First-principles data

compound & symmetry & system & theory & result & experiment \\
\hline
Sc2RuZn3 & P63/mmc, No. 194 & - & r²SCAN & enthalpy of formation -0.43 eV/atom & - \\
LiBeP & P4/nmm & carriers: holes, per-atom: 0.1 & GGA-PBEsol & SC transition temperature (hole-doped, 0.1 h⁺/atom) 1.8 K; superconducting transition temperature from anisotropic theory with 0.1 holes per atom 1.8 K; EPC constant λ for p-type doping of 0.1 holes/atom 0.42; logarithmically averaged phonon frequency ωln for hole doping of 0.1 per atom 32.6 meV & - \\
La3NiGa10 & Pmmm, No. 47 & - & r2SCAN+rVV10 & volume 20.1 Å3/atom & - \\
SrCa2(PO4)2 & R-3m, No. 166 & - & r²SCAN & bulk modulus B 106 GPa & - \\
AsSeS & C2/m, No. 12 & - & HSE & theoretical VBM–CBM gap 0.72 eV & - \\
PbSnTeSe & R3m, No. 160 & - & HSE & theoretical VBM–CBM gap 0.46 eV & - \\
La3SiN & Pnma, No. 62 & - & r2SCAN+rVV10 & principal plasma energy ratio ħω_p,mid/ħω_p,max 0.87; integrated solar absorptance A_sol of an optically flat surface 51 %; visible light transmission (VLT) at 10 nm film thickness 31 %; −ε1/ε2 at 1550 nm 0.33; R at 1550 nm 64 %; reflectance contrast between polarisations at 1550 nm 9 points & - \\
BiScO4 & P2/c, No. 13 & - & phonons at Γ and the response to a field (r2SCAN+rVV10) & AMSET input static dielectric constant ε0 17.7; effective polar optical phonon energy ħω_po 67 meV & - \\
Mg2GaSbN4 & Pc, No. 7 & (230) face & r2SCAN+rVV10 & surface energy 1.76 J m-2 & - \\
Au2HgGa2 & P63/mmc & - & r²SCAN & net magnetic moment μ 0.00 μ_B/atom & - \\
pyrite-type magnesium ditelluride & - & - & r²SCAN & net magnetic moment μ 0.00 μ_B/atom & - \\
B2 TiZn & Pm-3m & - & r²SCAN & modulus of elasticity in shear 60 GPa; Young's modulus (Y) 155 GPa & - \\
Pd5CdP & P4/mmm, No. 123 & - & r²SCAN & net magnetic moment μ 0.00 μ_B/atom & - \\
Cr2GaC MAX phase & P63/mmc & - & DFT-LDA & theoretical density 7.37 g/cm³; formation energy with respect to competing phases -13 meV atom⁻¹; D(EF) 0.76 per eV per atom & density = 6.81 g/cm³ (theoretical density from lattice parameters) \\
ilmenite-type calcium stannate & - & - & HSE06+D3 & volume 13.0 Å3/atom & volume = 13.29 Å³/atom (diffraction) \\
Sr2Si5N8 & Pmn21, No. 31 & - & r²SCAN & enthalpy of formation -1.39 eV/atom & - \\